DFT results

Compound & Symmetry & experiment & Method & Result \\
\hline
Ca2ZrI6 & P2/m & - & r2SCAN+rVV10 & net magnetization 0.00 Bohr magnetons per atom \\
europium palladium phosphide EuPd$_2$P$_2$ & I4/mmm & - & r2SCAN & ρ 8.28 g/cm3; decomposition energy ΔE$_d$ (compound minus competing phases) -10 meV atom⁻¹; E$_{coh}$ 4.42 eV per atom; DOS at the Fermi level 0.50 per eV per atom \\
WCoMg2O6 & R3 & - & a learned potential, which relaxed it where DFT didn't & equilibrium volume predicted by a machine-learned interatomic potential 10.47 A^3/atom; E$_{form}$ (relaxed and evaluated with an ML potential) -2.421 eV per atom; energy relative to competing phases after MLIP-only relaxation 37 meV atom⁻¹ \\
cesium potassium aluminum fluoride Cs$_2$KAlF$_6$ & R$\bar{3}$m & - & r2SCAN & computed smallest valence-to-conduction band separation at the same k-point 7.38 eV \\
Bi3O4Br & P4/mmm & - & DD-r2SCANH with spin-orbit coupling & computed E$_g$ 2.21 eV \\
intermetallic Ca$_5$NiZn$_4$ & P$\bar{1}$ & - & r2SCAN & formation energy -0.21 eV per atom \\
CsAgBr3 & Pm-3m & - & r2SCAN & formation energy -1.10 eV per atom \\
potassium copper sulfide KCuS & Pnma & - & r2SCAN & ρ 2.54 g/cm3; decomposition energy ΔE$_d$ (compound minus competing phases) -7 meV atom⁻¹; E$_{coh}$ 3.43 eV per atom \\
LiFePdF6 & P-31c & - & r2SCAN & net magnetization 0.33 Bohr magnetons per atom \\
Y(CO$_3$)(OH)·H$_2$O & Cc & - & HSE06 & computed E$_g$ 7.14 eV \\
palladium(II) chloride & C2/m & - & HSE06 & computed E$_g$ 2.24 eV \\
BeLi$_4$B$_2$N$_4$ & P2 & - & r2SCAN & mean atomic volume 9.6 A^3/atom \\
Ca3WO6 & P21/c & band gap 3.6 eV (powder, diffuse reflectance) & HSE06 & computed E$_g$ 4.71 eV \\
KFe2Se2 & I4/mmm & - & PBEsol & net magnetization 0.00 Bohr magnetons per atom \\
gadolinium nickel boride Gd$_2$Ni$_3$B$_6$ & Cmmm & - & r2SCAN & largest atomic magnetic moment 6.99 Bohr magnetons; magnetization 1.48 T; abs(P(E$_F$)) 31 %; FM stabilisation energy against the most favourable competing order 12 meV per magnetic atom \\
VRuO$_2$F$_6$ & Pc & - & r2SCAN+U & formation energy -2.21 eV per atom \\